DFT results

- ordered Sn0.25Ge0.75S2 (space group P-4, tetragonal): GW (G0W0@r2SCAN) computed minimum direct energy gap 3.764 eV
- Ga2Na2OSe3 (space group C2, monoclinic), uniaxial strain ε = -1% along [010]: HSE06 computed minimum direct energy gap 3.017 eV
- CN2OS2 (space group P2_12_12_1, orthorhombic), 2 GPa: DD-r2SCANH computed minimum direct energy gap 4.597 eV
- AlGa2PAs2 (space group I-4m2, tetragonal): MS2 computed minimum direct energy gap 1.863 eV
- AlScB2N4 (space group Pm, monoclinic): GW (G0W0@r2SCAN) computed minimum direct energy gap 3.669 eV
- Be2CdZnO4 (space group P3m1): AM05 computed minimum direct energy gap 0.520 eV
- TaLaBa2O6 (space group R-3, rhombohedral), biaxially strained by -2% in the (0001) plane: HSE06 computed minimum direct energy gap 4.989 eV
- PdCsCl3 (space group C2/m, monoclinic), keeping the CsPdBr3 lattice: DD-r2SCANH computed minimum direct energy gap 5.601 eV
- trilead tetraoxide (Pb3O4) (space group Pbam, orthorhombic): HSE06 computed minimum direct energy gap 2.588 eV
- Ga5InAs3Sb3 (space group P3m1, trigonal), biaxially strained by +0.8% in the (0001) plane: r2SCAN50 computed minimum direct energy gap 2.319 eV, total energy per atom referenced to zero strain 1.747 meV per atom, half-trace of the in-plane stress tensor (compression negative) 1.315 GPa
- ZrSi2C3 (space group Imm2, orthorhombic), +3% axial strain along [010] at fixed cross-section: HSE06 computed minimum direct energy gap 1.154 eV, total energy per atom referenced to zero strain 11.63 meV per atom, uniaxial normal stress (compression negative) 10.03 GPa
- CsRbHOCl (space group P1), +0.75% biaxial strain in the (001) plane: LDA computed minimum direct energy gap 2.945 eV
- ZnCaAsCl (space group R-3m, rhombohedral): SCAN+rVV10 computed minimum direct energy gap 1.192 eV
- LiZnAs (space group F-43m), on the lattice of LiZnP: PBEsol0 computed minimum direct energy gap 2.676 eV [observed: unstrained LiZnAs (F-43m): band gap 1.5 eV (direct)]
- rock-salt GaN (space group Fm-3m): LDA computed minimum direct energy gap 3.205 eV [observed: GaN (2H, P63mc): band gap 3.39 eV (300 K)]
- CsKSn2O3 (space group C2): r2SCANh computed minimum direct energy gap 2.227 eV
- ordered MgSe0.25Te0.75 (space group I-42m, tetragonal), biaxially strained by -0.8% in the (001) plane: DD-RSH-CAM+SOC computed minimum direct energy gap 3.429 eV
- Be4TeO7 (space group F-43m, cubic): r2SCAN+D3(BJ) computed minimum direct energy gap 2.389 eV
- rhombohedral Bi2Se3 (space group R-3m), -4.5% uniaxial strain along [0001], other dimensions held: HSEsol computed minimum direct energy gap 0.455 eV [observed: unstrained Bi2Se3 (rhombohedral, R-3m): band gap 0.3 eV (single crystal)]
- Hf3ZrSe8 (space group C2/m): HSEsol computed minimum direct energy gap 0.565 eV
- ZnMgCdSSe2 (space group Cc, monoclinic), +1.5% axial strain along [010] at fixed cross-section: HSE06 computed minimum direct energy gap 2.590 eV
- NaLi2BiI6 (space group R3): r2SCAN computed minimum direct energy gap 3.080 eV
- Ag2LiSbS4 (space group I-4, tetragonal), uniaxial strain ε = +0.5% along [110]: HSE06 computed minimum direct energy gap 1.974 eV, total energy per atom referenced to zero strain 0.074 meV per atom, uniaxial normal stress (compression negative) 0.213 GPa
- ScFrSe2 (space group R-3m, rhombohedral), keeping the FrLuSe2 lattice: HISS computed minimum direct energy gap 2.926 eV
- AlBN2 (space group Pm, monoclinic), biaxially strained by +2.4% in the (100) plane: rev-vdW-DF2 computed minimum direct energy gap 3.129 eV
- Mo2W2S7Se (space group P3m1, trigonal), biaxially strained by +1.5% in the (0001) plane, cell otherwise fixed: SCAN0 computed minimum direct energy gap 2.446 eV
- PbSn3Cs4Sb4 (space group P3m1, trigonal), biaxially strained by -2.4% in the (10-10) plane: HSE06 computed minimum direct energy gap 0.631 eV, total energy per atom referenced to zero strain 5.735 meV per atom, half-trace of the in-plane stress tensor (compression negative) -0.925 GPa
- zinc orthogermanate (Zn2GeO4) (space group Cmmm, orthorhombic), keeping the Zn2SnO4 lattice: r2SCAN computed minimum direct energy gap 1.151 eV [observed: unstrained Zn2GeO4 (R-3): band gap 4.9 eV (300 K)]
- Ag3ScAs2O8 (space group C2/m, monoclinic), 8 GPa: LAK computed minimum direct energy gap 1.858 eV
- CaSr2BaSe4 (space group Cmmm, orthorhombic), biaxially strained by -1.5% in the (010) plane: HSE06 computed minimum direct energy gap 2.858 eV
- gamma-GeTe (space group Pnma): r2SCAN+rVV10 (remark: doubtful: a label or description may not fit the structure that was computed) computed minimum direct energy gap 0.406 eV
- 1T-stannic selenide, biaxially strained by +1.5% in the (0001) plane: HSE06+D3(BJ) computed minimum direct energy gap 1.511 eV [observed: unstrained SnSe2 (P-3m1): smallest direct gap 1.62 eV (optical measurement)]